DFT results

Calculations on trigonal ordered Na0.5Li0.5Se (space group No. 156) with PBE+D3(BJ)-ATM yield a heat of formation of -0.86 eV per atom.

With PBE+D3(BJ), we obtain for W3MoS6Te2 (space group Pm) a softest optical mode frequency at q = 0 (negative if unstable) of 27.06 cm-1.

Calculations on KLaNBr (space group R3m) (+1.6% biaxial strain in the (11-20) plane, other dimensions held) with r2SCAN+D4 yield a calculated smallest direct gap of 2.878 eV.

Calculations on Ga3PAs2 (space group P3m1) with DFT-PBE yield a directional harmonic mean hole mass ⟨1/m_h*⟩⁻¹ of 0.107 mₑ.

Calculations on Ba3HfZr2O9 (space group P4/mmm) with SevenNet-0 (machine-learned potential) yield a heat of formation of -3.32 eV per atom.

With DFT-PBEsol, we obtain for Ca2FeNbO6 (space group P4/mmm) a ρ of 4.655 g/cm3, an average nearest-neighbor distance ⟨d_NN⟩ of 2.042 Å, a cell parameter a of 3.881 Å, a lattice constant c of 7.695 Å and an average nearest-neighbor distance at the 12-coordinate Ca site of 2.748 Å.

With SevenNet-l3i5+D3(BJ) (machine-learned potential), we obtain for rhombohedral AlInO3 (space group No. 155) a single-crystal elastic constant C44 of 82.63 GPa, a Poisson's ratio (Voigt–Reuss–Hill average) of 0.307, a longitudinal wave velocity of the polycrystalline aggregate of 7.296 km/s, a speed of sound (shear waves, polycrystal) of 3.852 km/s and a θ_D from the mean sound velocity of 581.7 K.

With PBE+D3, we obtain for cubic ordered Al0.75In0.25As (space group No. 215) (ε_[110] = -1%, uniaxial) an atomic volume of 24.3 A^3/atom.

With DFT-PBEsol, we obtain for cubic perovskite MoCaO3 (space group No. 221) (under 6 GPa) (remark: without LO-TO splitting) a highest optical phonon frequency at Γ of 756 cm-1.

Calculations on monoclinic ordered Ge0.5Si2.5N4 (space group No. 6) with PET-OMat-S+D3(BJ) (machine-learned potential) yield an atomic volume of 10.8 A^3/atom.

Calculations on Hf2Zr2Si3Ge (space group Pm) with DFT-PBEsol yield a heat of formation of -0.92 eV per atom.

With rVV10, we obtain for MoWSe4 (space group P-6m2) a K_0 of 51 GPa.

With PBE+D3(BJ), we obtain for trigonal ordered W0.5Mo0.5S1.25Se0.75 (space group No. 156) (+1.5% equibiaxial strain in (0001)) an atomic volume of 18.7 A^3/atom.

With DFT-PBEsol, we obtain for tetragonal GeWTe8 (space group No. 89) a softest optical mode frequency at q = 0 (negative if unstable) of -35.75 cm-1.

With MACE-MPA-0 (machine-learned potential), we obtain for monoclinic Ta2ScYO8 (space group No. 3) (ε_[010] = -0.8%, uniaxial) a strain energy of 0.291 meV/atom and an applied uniaxial stress (σ > 0 for tension) of -0.920 GPa.

Calculations on rhombohedral GeBiSbTe4 (space group No. 166) (ε_[1-100] = +1%, uniaxial) with rVV10 yield a directional harmonic mean hole mass ⟨1/m_h*⟩⁻¹ of 0.082 mₑ, a strain energy of 0.735 meV/atom and an applied uniaxial stress (σ > 0 for tension) of 0.613 GPa.

With DFT-PBEsol, we obtain for AuCu3-type In3Y (space group No. 221) (remark: doubtful) a density of electronic states g(E) within roughly 0.2 eV on either side of the Fermi level of 0.477 states/eV per atom and an average v_F of 6.402 10⁵ m/s.

Calculations on Ca2TiSnO6 (space group Amm2) with DFT-PBE yield an atomic volume of 13.9 A^3/atom.

Calculations on wurtzite manganese mononitride with DFT (r2SCAN) yield a net magnetization of 1.08 μ_B/atom.

Calculations on BaPtIn (space group P-6m2) with DFT-PBEsol yield a ρ of 8.589 g/cm3, an average nearest-neighbor distance ⟨d_NN⟩ of 2.969 Å, a cell parameter a of 4.648 Å, a lattice constant c of 4.622 Å and an average nearest-neighbor distance at the 3-coordinate In site of 2.683 Å.

With TASK, we obtain for Cd3ZnSe4 (space group P3m1) (-0.75% biaxial strain in the (0001) plane) a calculated band gap of 2.09 eV.

With DFT-PBE, we obtain for orthorhombic zirconium germanate (ZrGeO4) (space group No. 65) a heat of formation of -2.44 eV per atom.

With DFT-PBE, we obtain for monoclinic cadmium metasilicate (CdSiO3) (space group No. 12) (-4.5% equibiaxial strain in (100)) a calculated smallest direct gap of 2.160 eV. When unstrained CdSiO3 (P21/c) is measured, the band gap is 5.1 eV (powder, 10 K, synchrotron UV-VUV luminescence excitation edge).

Calculations on B2 WMo (space group Pm-3m) (+1.5% biaxial strain in the (001) plane, other dimensions held) with EAM (force field) yield a strain energy of 15.34 meV/atom and a half-trace of the in-plane stress tensor (compression negative) of 10.12 GPa.

Calculations on KNaH2Te2 (space group Pm) (+3.6% uniaxial strain along [010], other dimensions held) with HSE06@PBE yield a calculated smallest direct gap of 2.866 eV.

Calculations on orthorhombic Ni3Ir2RuSi3 (space group No. 38) with SevenNet-l3i5 (machine-learned potential) (remark: without LO-TO splitting) yield a highest optical phonon frequency at Γ of 416 cm-1.

With DFT (r2SCAN), we obtain for trigonal GaInNSb (space group No. 156) (remark: doubtful) an average v_F of 4.505 10⁵ m/s.

Calculations on Au4InSb (space group C2) with DFT-PBE yield a heat of formation of -0.01 eV per atom.

With DFT-PBE, we obtain for CrH2 (space group Fm-3m) (remark: not the ground state) a ρ of 5.162 g/cm3, an average nearest-neighbor distance ⟨d_NN⟩ of 1.780 Å, a cell parameter a of 4.111 Å and an average nearest-neighbor distance at the 8-coordinate Cr site of 1.780 Å.

Calculations on tetragonal germanium disulfide (space group No. 122) with B3PW91 yield a calculated band gap of 3.62 eV. Experimentally, GeS2 (amorphous) has an optical gap of 3.07 eV (298 K, Tauc gap).

Calculations on orthorhombic Li10LaBa (space group No. 47) with DFT-PBE yield a density of electronic states g(E) within roughly 0.4 eV on either side of the Fermi level of 0.839 states/eV per atom.

With GFN1-xTB (tight binding), we obtain for NiAs-type aluminum arsenide (remark: doubtful: it relaxed to a cell whose proportions differ from the given one's by over 8%) an atomic volume of 16.8 A^3/atom. Measurements on AlAs (F-43m) find a volume of 22.67 Å³/atom (diffraction).